DFT results

MACE-MPA-0 (machine-learned potential) run on cubic FeNi3S4 in P-43m, #215 finished: incompressibility = 58 GPa
revPBE0 run on Ga6BAs7 in R3m, on the lattice of Al6BAs7 finished: theoretical minimum direct band gap = 1.244 eV
PET-OMat-S (machine-learned potential) run on L10 FePt in P4/mmm, +1% uniaxial strain along [100] finished: E_strain = 1.030 meV atom⁻¹, uniaxial stress (tension positive) = 2.305 GPa
SevenNet-l3i5 (machine-learned potential) run on orthorhombic Zr2Ni2Sn in Cmmm, #65, +0.75% isotropic strain within the (010) plane finished: V/N = 18 A^3/atom; vs experimental value: unstrained Zr2Ni2Sn (P4/mbm): volume 17.05 Å³/atom (diffraction)
GGA-PBEsol run on Sr2Ru4Si3Ge in Amm2 finished: lowest zone-center optical phonon frequency (negative if imaginary) = 114.9 cm⁻¹
PET-OMat-S (machine-learned potential) run on orthorhombic FePtNi2B2 in Fmm2, #42 finished: highest Γ-point phonon frequency of the simulation cell = 542.7 cm⁻¹
PET-MAD-S 1.6 (machine-learned potential) run on orthorhombic Cs2NaAlBr3F3 in Fmm2, #42 (remark: doubtful: the cell and its end members may not have kept one structure) finished: excess enthalpy over a mechanical mixture of Fm-3m Cs2NaAlF6 and Fm-3m Cs2NaAlBr6 = 39.90 meV atom⁻¹
GGA-PBEsol run on cubic TiSe2 in Fd-3m, #227 (remark: without LO-TO splitting) finished: maximum zone-center phonon frequency (no LO-TO splitting) = 304 cm⁻¹
HSE06+D3(BJ) run on In2Ga2Se3Te in Cm finished: incompressibility = 34 GPa
PET-OMAD-S (machine-learned potential) run on rhombohedral Al5P2As2Bi in R3m, #160 (remark: without LO-TO splitting) finished: maximum zone-center phonon frequency (no LO-TO splitting) = 432 cm⁻¹
TM run on Li2CrOF5 in Cm finished: theoretical bandgap = 1.8 eV
r²SCAN run on rhombohedral Zn2TiPbO6 in R3, #146 finished: lowest zone-center optical phonon frequency (negative if imaginary) = 101.7 cm⁻¹
HSEsol+SOC run on rhombohedral ScHfP2 in R-3m, #166 finished: theoretical bandgap = 0.0 eV
PET-OMAD-S (machine-learned potential) run on alpha-CaF2, Immm starting geometry finished: Voigt–Reuss–Hill shear modulus = 43.40 GPa, Young's modulus (Voigt–Reuss–Hill average) = 110.8 GPa, c11 = 164.7 GPa, c12 = 41.67 GPa, c44 = 34.27 GPa, energy difference ΔE with respect to the fluorite structure = -0.04 meV atom⁻¹; vs experimental value: shear modulus 42.5 GPa (fluorite), Young's modulus 110 GPa (295.5 K, Hill average of single-crystal constants), C11 164 GPa (fluorite, single crystal), C12 46.8 GPa, C44 33.7 GPa (single crystal, 298 K, adiabatic)
r²SCAN run on Sr2Fe2OS2Cl2 in I4/mmm finished: DOS near E_F (about ±0.2 eV) = 0.327 states/eV per atom, near-E_F spin polarization = -99.70 %, maximum local spin moment = 3.504 Bohr magnetons
r²SCAN run on orthorhombic Ta2NbHfN4 in Pmm2, #25 finished: density = 12.95 g/cm³, mean nearest-neighbour distance = 2.222 Å, cell length a = 2.971 Å, b-axis length = 5.777 Å, c = 5.152 Å, average Hf-site bond length (6 nearest neighbors) = 2.275 Å
r²SCAN run on monoclinic BaSrBi2O2Te3 in Cm, #8 (remark: doubtful) finished: average electron effective mass = 0.40 m_e
PET-OMat-S (machine-learned potential) run on orthorhombic TiNbFe in Imma, #74 finished: Voigt–Reuss–Hill shear modulus = 60.35 GPa, Young's modulus (Voigt–Reuss–Hill average) = 161.6 GPa, isotropic Poisson ratio (VRH) = 0.339, longitudinal sound velocity v_l (polycrystalline) = 5.963 km/s, transverse wave speed c_T in a polycrystalline solid = 2.945 km/s, Debye temperature derived from elastic moduli = 393.6 K
MEAM (force field) run on L10 VPt finished: lowest zone-center optical phonon frequency (negative if imaginary) = 250.6 cm⁻¹
PET-OMAD-S (machine-learned potential) run on TiAl3-type Pd3In in I4/mmm, #139 finished: lowest zone-center optical phonon frequency (negative if imaginary) = 133.1 cm⁻¹
PET-MAD-S 1.6 (machine-learned potential) run on tetragonal CdZnSnSe4 in I-4, #82, +2% isotropic strain within the (001) plane finished: E_strain = 2.850 meV atom⁻¹, average in-plane normal stress (+ tensile, − compressive) = 0.804 GPa
HSE run on Ba2CuO3 in Immm, +1% uniaxial strain along [001], other dimensions held finished: theoretical bandgap = 0.0 eV
GGA-PBEsol run on CaHfSe3 in P-1 finished: V/N = 26 A^3/atom
HSE run on Ba4CuAuO4Cl2 in C2/m finished: density = 5.112 g/cm³, mean nearest-neighbour distance = 2.357 Å, cell length a = 19.51 Å, b-axis length = 4.279 Å, c = 7.410 Å, lattice angle β of the conventional cell = 97.20 degrees
r²SCAN run on Hg4STe3 in R3m finished: density = 7.642 g/cm³, mean nearest-neighbour distance = 2.739 Å, cell length a = 4.540 Å, c = 44.45 Å, average Hg-site bond length (4 nearest neighbors) = 2.783 Å
r²SCAN run on hexagonal Nb4ZnSiC2 in P-6m2, #187 finished: V/N = 14 A^3/atom
r²SCAN run on rhombohedral LuGaF6 in R-3, #148 finished: lowest zone-center optical phonon frequency (negative if imaginary) = 99.48 cm⁻¹, mean high-frequency relative permittivity = 2.109, orientationally averaged refractive index in the long-wavelength limit = 1.452, birefringence (n_e − n_o) = 0.008
PET-OMAD-S (machine-learned potential) run on tetragonal TiTa2N in P4/nmm, #129 (remark: without LO-TO splitting) finished: maximum zone-center phonon frequency (no LO-TO splitting) = 641 cm⁻¹
MACE-MPA-0 (machine-learned potential) run on orthorhombic PdNi2AgIn2 in Cmmm, #65 finished: Voigt–Reuss–Hill shear modulus = 31.78 GPa, Young's modulus (Voigt–Reuss–Hill average) = 85.14 GPa, isotropic Poisson ratio (VRH) = 0.339, longitudinal sound velocity v_l (polycrystalline) = 3.944 km/s, transverse wave speed c_T in a polycrystalline solid = 1.945 km/s, Debye temperature derived from elastic moduli = 245.8 K
HSE run on SrHg2Si2 in I4/mmm finished: theoretical bandgap = 0.0 eV
BEEF-vdW run on rhombohedral BaSbO3 in R-3, #148, -2.25% isotropic strain within the (11-20) plane finished: theoretical minimum direct band gap = 1.664 eV; vs experimental value: unstrained BaSbO3 (breathing-distorted cubic perovskite, Fm-3m): smallest direct gap 2.54 eV (powder, 300 K, diffuse reflectance spectroscopy)
HSE run on tetragonal Ag2InBSe4 in I-4, #82 finished: theoretical minimum direct band gap = 1.686 eV